orthorhombic Ag5 S4 Sb1 in Cmc21 was studied in r2SCAN+D3, where its E_form equals -0.17 eV per atom.
rutile ZnF2 in P42/mnm (with r2SCAN cell and atomic positions) was studied in r2SCAN with independent particles and HSE06's gap, where absorption reaches 1 per μm, where its computed E_g (optical) equals 7.21 eV. As measured, ZnF2 (P42/mnm) has a band gap of 7.0 eV.
Within rev-vdW-DF2, alpha-CuGaO2 is found to have an average volume per atom of 11.2 Å3/atom. Measurements on it find a volume of 11.32 Å³/atom (diffraction).
marcasite-type RuAs2 was studied in r²SCAN, where its average volume per atom equals 16.9 Å3/atom. When RuAs2 (Pnnm) is measured, the volume is 16.61 Å³/atom (diffraction).